DFT results

ordered Si₀.₅Sn₀.₅ [R3̄m], (112̄0) plane strained biaxially by +1% by PET-OMat-S (machine-learned potential) -> volume per atom 28.3 Å3/atom
kesterite-type copper zinc germanium selenide, (100) plane strained biaxially by -1.5% by LDA -> lattice parameter c 10.78 Å, mass density 5.899 g/cm³, average distance from each atom to its closest neighbor 2.350 Å, minimum first-shell distance around Ge 2.394 Å, longest center-to-vertex distance in the Ge coordination polyhedron 2.394 Å, strain component in the direction normal to (100) 1.844 % [lab value: unstrained Cu2ZnGeSe4 (tetragonal): density 5.54 g/cm³; unstrained Cu2ZnGeSe4 (I-4): a = 5.607, c = 11.04 Å (powder XRD)]
zinc-blende GaBi [F-43m], -3% biaxial strain in the (110) plane by PET-MAD-S 1.6 (machine-learned potential) -> lowest optical phonon frequency at Γ (imaginary shown as negative) 192.2 1/cm
germanium telluride, sheet by SevenNet-l3i5 (machine-learned potential) (remark: doubtful: it relaxed to a cell whose proportions differ from the given one's by over 8%; without LO-TO splitting) -> highest phonon wavenumber at q = 0 (without LO–TO splitting) 176 1/cm
nickeline (NiAs) [P63/mmc], -2% biaxial strain in the (0001) plane by PBE -> lowest optical phonon frequency at Γ (imaginary shown as negative) 142.0 1/cm
MgSnO2 [I4mm] by HSE06@PBE -> calculated smallest valence-to-conduction band gap at the same k-point 2.976 eV
TaPbO₃ [Pm3̄m] by PBE -> K0 190 GPa
AlGaNP [P3m1], uniaxial [112̄0] strain of +1.2% by PBE -> volume per atom 16.2 Å3/atom
Hg2BrI [I4mm], +2% biaxial strain in the (110) plane by PBEsol -> lowest optical phonon frequency at Γ (imaginary shown as negative) 20.70 1/cm, direction-averaged optical dielectric constant 7.565, directionally averaged long-wavelength refractive index 2.750
MoZrN₂ [P6̄m2] by PBE -> volume per atom 11.0 Å3/atom
Ni₂Zr₃CoSi₃ [P3m1], (0001) plane strained biaxially by -3% by r2SCAN -> volume per atom 16.2 Å3/atom
Zr₂Pb₃O₇ [I4/mmm] by r2SCAN -> mass density 8.369 g/cm³, average distance from each atom to its closest neighbor 2.197 Å, a 4.156 Å, lattice parameter c 21.05 Å